Computed values

* ZrNiCuAl (space group P63mc): EAM (force field) V/N 15.5 A^3/atom
* MoPAs (space group C2/m): r²SCAN+SOC density of states within about 0.2 eV of the Fermi energy 0.229 states/eV per atom
* Cd5 S4 Se2 Sn1 (space group P-3m1): GGA-PBEsol (remark: without LO-TO splitting) highest-frequency Γ mode without LO–TO splitting 250 cm^-1
* CH4 (space group I-43m), 0.5 GPa: r²SCAN+D3(BJ) (remark: doubtful: two programs disagree under rVV10) V/N 8.4 A^3/atom
* NaAg2BiBr6 (space group R3): PET-OMat-S (machine-learned potential) incompressibility 23 GPa
* Nb-Ni compound NbNi5 (space group Cmmm): r²SCAN incompressibility 226 GPa
* Al1 As1 Ga4 N4 (space group I-4m2), 5 GPa: HSE12 calculated energy gap 0.00 eV
* ThCdNAs (space group R-3m): GGA-PBEsol θD from the mean sound velocity 289.1 K
* Ga7 N2 P2 Sb3 (space group R3m): HSE V/N 21.1 A^3/atom
* Pt4AgTiCu4 (space group Pmmm), at 10 GPa: r²SCAN min. optical phonon freq. at Γ (imag. as negative) 47.29 cm^-1
* Sc-Ag-Al compound ScAgAl (space group Amm2): r²SCAN+rVV10 V/N 18.6 A^3/atom
* Pb2MgSSe2 (space group Imm2): GGA-PBEsol unit-cell edge length a 4.069 angstrom, b 5.895 angstrom, c lattice constant 12.44 angstrom, mass density 6.997 g cm⁻³, average nearest-neighbor distance 2.817 angstrom
* Pd-In-Ga-Al compound Pd4InGaAl4 (space group C2/m), 9 GPa: r²SCAN maximum first-shell Al–neighbour separation r_max 3.076 angstrom, volumetric strain -5.696 %
* ZnHfN2 (zinc hafnium nitride) (space group I-42d): GLLB-SC electron band mass 0.48 m_0
* D022 TaPd3: revTPSS density of states within about 0.2 eV of the Fermi energy 0.351 states/eV per atom, ⟨vF⟩ 5.377 10⁵ m/s
* Co2N (cobalt nitride) (space group Pnnm), applied [001]–[100] shear of +5.4%: PET-OMAD-S (machine-learned potential) (remark: without LO-TO splitting) highest-frequency Γ mode without LO–TO splitting 656 cm^-1
* Cd1 In2 La3 Mg3 Sc3 (space group Imm2): SG4 heat of formation -0.27 eV atom⁻¹
* Li2CdI4 (lithium cadmium iodide) (space group P-42m): HSE calculated Eg^dir 3.638 eV
* LaTaO4 (space group Cmc21): PET-MAD-S 1.6 (machine-learned potential) V/N 13.6 A^3/atom [lab value: volume = 13.63 Å³/atom (diffraction)]
* Ca-Ti-Ir compound CaTi2Ir2 (space group I4/mmm): r²SCAN unit-cell edge length a 4.227 angstrom, c lattice constant 10.85 angstrom, mass density 8.916 g cm⁻³, average nearest-neighbor distance 2.685 angstrom, shortest center-to-vertex distance in the Ti coordination polyhedron 2.541 angstrom, maximum first-shell Ti–neighbour separation r_max 2.541 angstrom
* GaIn4As3Bi2 (space group R3m), on the lattice of GaIn4As3Sb2: PET-MAD-S 1.6 (machine-learned potential) min. optical phonon freq. at Γ (imag. as negative) 23.64 cm^-1
* NbRu3Si4 (niobium ruthenium silicide) (space group R3): TM density of states within about 0.2 eV of the Fermi energy 0.537 states/eV per atom
* CdZn2SeTe2 (space group P2): LAK (remark: doubtful: it includes the strain energy of another functional's geometry) heat of formation -0.50 eV atom⁻¹
* Sr-Pd compound Sr2Pd (space group I4/mmm): LAK V/N 36.5 A^3/atom